With r2SCAN meta-GGA, we obtain for KLuMg(CN2)F4 (No. 62) a cell volume per atom of 14.6 Å^3/atom.
Calculations on Ba2CoCrO6 (No. 225) with r2SCAN+U yield a cell volume per atom of 12.4 Å^3/atom.
Calculations on CaBeB (No. 187) with DFT (PBE) yield a cell volume per atom of 14.8 Å^3/atom.
Calculations on RbIn(CO3)2 (C2/c) with HSE06 hybrid DFT yield a cell volume per atom of 13.7 Å^3/atom.
Calculations on ZnBeSi4O10 (No. 3) with r2SCAN meta-GGA yield a cell volume per atom of 12.9 Å^3/atom.
Calculations on disilver carbonate (Ag2CO3) (No. 11) with HSE06+D3 yield a cell volume per atom of 12.4 Å^3/atom. Experimentally, it has a volume of 12.57 Å³/atom (diffraction).
Calculations on Be7SiN6 (No. 8) with r2SCAN meta-GGA yield a cell volume per atom of 7.2 Å^3/atom.
Calculations on Mg2Zn3Si4As9 (No. 5) with r2SCAN meta-GGA yield a cell volume per atom of 22.4 Å^3/atom.
Calculations on Na2LiF3 (No. 12) with DFT (PBEsol) yield a cell volume per atom of 11.0 Å^3/atom.
Calculations on Li3GaSiO5 (No. 33) with r2SCAN meta-GGA yield a cell volume per atom of 10.1 Å^3/atom.
With r2SCAN+D4, we obtain for PtTe2 (P-3m1) a cell volume per atom of 25.1 Å^3/atom. In experiments on PtTe2 (P-3m1), the volume is 24.43 Å³/atom (diffraction).
With DFT (PBEsol), we obtain for SrPt2Ga (No. 166) a cell volume per atom of 21.6 Å^3/atom.
With HSE06+D3, we obtain for cesium lead iodide dibromide (CsPbIBr2) (No. 74) a cell volume per atom of 41.8 Å^3/atom.
With r2SCAN meta-GGA, we obtain for Cu3MgS8 (No. 148) a cell volume per atom of 16.9 Å^3/atom.
Calculations on SrThN2 (No. 194) with r2SCAN+rVV10 yield a cell volume per atom of 18.1 Å^3/atom.
Calculations on LiAl(TeO3)2 (No. 156) with r2SCAN meta-GGA yield a cell volume per atom of 13.2 Å^3/atom.
With DFT (PBEsol), we obtain for Nb2ReAl (No. 225) a cell volume per atom of 16.1 Å^3/atom.
With HSE06 hybrid DFT, we obtain for hexagonal delafossite copper scandium oxide a cell volume per atom of 12.8 Å^3/atom. In the lab, CuScO2 (P63/mmc) shows a volume of 12.78 Å³/atom (11 K, diffraction).
Calculations on Li4Be3Si2 (No. 187) with r2SCAN meta-GGA yield a cell volume per atom of 12.4 Å^3/atom.
With vdW-DF-cx, we obtain for rock salt silver monobromide (No. 225) a cell volume per atom of 23.2 Å^3/atom. In the lab, it shows a volume of 24.04 Å³/atom (diffraction).
With HSE06 hybrid DFT, we obtain for Cs2HfCl6 (P-3m1) a cell volume per atom of 32.9 Å^3/atom.
With r2SCAN+rVV10, we obtain for Zr4N5 (No. 12) a cell volume per atom of 13.1 Å^3/atom.
Calculations on Cr2VN3 (No. 189) with r2SCAN meta-GGA yield a cell volume per atom of 8.2 Å^3/atom.
With r2SCAN meta-GGA, we obtain for IrTe (No. 166) a cell volume per atom of 23.0 Å^3/atom. In experiments on IrTe (P63/mmc), the volume is 18.09 Å³/atom (diffraction).